First-principles data

Calculations on In2MnFeO6 (P-6m2) with PET-OMat-S (machine-learned potential) yield a bulk modulus B of 160 GPa.
Calculations on Na7LiB4O10 (P1) (+2% biaxial strain in the (001) plane, other dimensions held) with DFT-PBE yield a mean nearest-neighbour (NN) spacing of 1.715 Å, a shortest Li nearest-neighbour distance of 2.015 Å and a maximum first-shell Li–neighbour separation r_max of 2.746 Å.
With DFT-PBEsol, we obtain for CePbCuO4 (I4mm) a density of states N(E) averaged over approximately E_F ± 0.2 eV of 0.119 states/eV per atom.
Calculations on K4CuCrS4 (I222) (+2% biaxial strain in the (001) plane) with PET-OMat-S (machine-learned potential) yield an E(ε) − E(0) of 2.900 meV per atom and a direction-averaged in-plane stress σ_ip (positive for tension) of 0.847 GPa.
With LDA (VWN), we obtain for Co3Pt2Ni3 (P-4m2) a density of states N(E) averaged over approximately E_F ± 0.2 eV of 1.284 states/eV per atom, a spin polarization near the Fermi level of -53.92 % and a largest single-site spin moment (m_max) of 1.665 Bohr magnetons.
With DFT (r2SCAN), we obtain for ordered Sc0.75Ga0.25N (C2/m) a heat of formation of -1.65 eV atom⁻¹.
Calculations on SiGe5N8 (Pm) (-1.5% biaxial strain in the (001) plane) with LAK yield an effective mass of electrons of 0.31 m₀.
Calculations on Zn3S2Te (I-4m2) (-3% biaxial strain in the (001) plane) with DFT (r2SCAN) yield an atomic volume of 21.8 Å3/atom.
With DFT-PBEsol, we obtain for rocksalt CuCl a calculated electronic band gap of 0.42 eV. Experiment gives CuCl (γ) a band gap of 3.4 eV (direct).
With DFT-PBE, we obtain for γ-Si3N4 (Fd-3m) (-0.5% biaxial strain in the (001) plane) an atomic volume of 8.4 Å3/atom. Experimentally, unstrained Si3N4 (P63/m) has a volume of 10.40 Å³/atom (295 K, diffraction).
Calculations on a two-dimensional crystal of GeBi2Te4 (+0.8% uniaxial strain in its plane, at right angles to a shortest lattice vector) with PET-MAD-S 1.6 (machine-learned potential) yield an E(ε) − E(0) of 0.313 meV per atom and a 2D uniaxial stress σ (positive in tension) of 0.544 N/m.
With r²SCAN+rVV10, we obtain for ordered Sn0.5Ge0.25Si0.25 (P-4m2) a bulk modulus B of 62 GPa.
With GLLB-SC, we obtain for Zn2HfGeO6 (R3) (at 4 GPa) a calculated minimum direct band gap of 5.544 eV.
With PET-OMat-S (machine-learned potential), we obtain for ordered Ga0.5Al0.5N (Pmn2_1) (+2.4% uniaxial strain along [100], other dimensions held) an E(ε) − E(0) of 6.689 meV per atom and an axial stress under uniaxial loading (tensile positive) of 7.844 GPa.
With PBE+D3(BJ), we obtain for WMo2VS8 (P3m1) (+3% biaxial strain in the (0001) plane) a density of states N(E) averaged over approximately E_F ± 0.4 eV of 0.155 states/eV per atom, a spin polarization near the Fermi level of -28.56 %, a largest single-site spin moment (m_max) of 0.748 Bohr magnetons, an E(ε) − E(0) of 24.70 meV per atom and a direction-averaged in-plane stress σ_ip (positive for tension) of 7.471 GPa.
With DFT (LDA), we obtain for AlBAs2 (R3m) (on the lattice of GaBAs2) (remark: without LO-TO splitting) a highest Γ-point phonon frequency of 653 cm⁻¹.
With DFT-PBEsol, we obtain for BaSr2Ru3O9 (P4/mmm) (-0.8% biaxial strain in the (100) plane) a lattice constant c of 11.69 Å, a ρ of 6.904 g/cm^3, a mean nearest-neighbour (NN) spacing of 2.112 Å, a shortest Ru nearest-neighbour distance of 1.930 Å, a maximum first-shell Ru–neighbour separation r_max of 2.002 Å and an ε_zz (z normal to the (100) plane) of 1.434 %.
Calculations on beta-NiAl (-1% uniaxial strain along [111]) with DFT-PBE yield a density of states N(E) averaged over approximately E_F ± 0.2 eV of 0.421 states/eV per atom, an average band velocity magnitude at E_F of 7.291 10⁵ m/s, an E(ε) − E(0) of 1.145 meV per atom and an axial stress under uniaxial loading (tensile positive) of -2.976 GPa.
With DFT (LDA), we obtain for Ti2S2SeTe (P3m1) a density of states N(E) averaged over approximately E_F ± 0.2 eV of 0.390 states/eV per atom.
Calculations on GaIn7N8 (Pmm2) with SevenNet-0 (machine-learned potential) (remark: without LO-TO splitting) yield a highest Γ-point phonon frequency of 557 cm⁻¹.
Calculations on ordered W0.875Mo0.125 (P-4m2) (+3% uniaxial strain along [110], other dimensions held) with GFN1-xTB (tight binding) yield an E(ε) − E(0) of 16.95 meV per atom and an axial stress under uniaxial loading (tensile positive) of 9.579 GPa.
With DFT-PBEsol, we obtain for BaSrTi2O6 (P4/mmm) an atomic volume of 12.2 Å3/atom.
With rev-vdW-DF2, we obtain for CrMoN3F3 (Cm) a magnetization M of 0.12 Bohr magnetons per atom.
Calculations on LaNiZn2 (Cmmm) (+3.6% uniaxial strain along [010], other dimensions held) with DFT-PBE yield a density of states N(E) averaged over approximately E_F ± 0.2 eV of 0.652 states/eV per atom.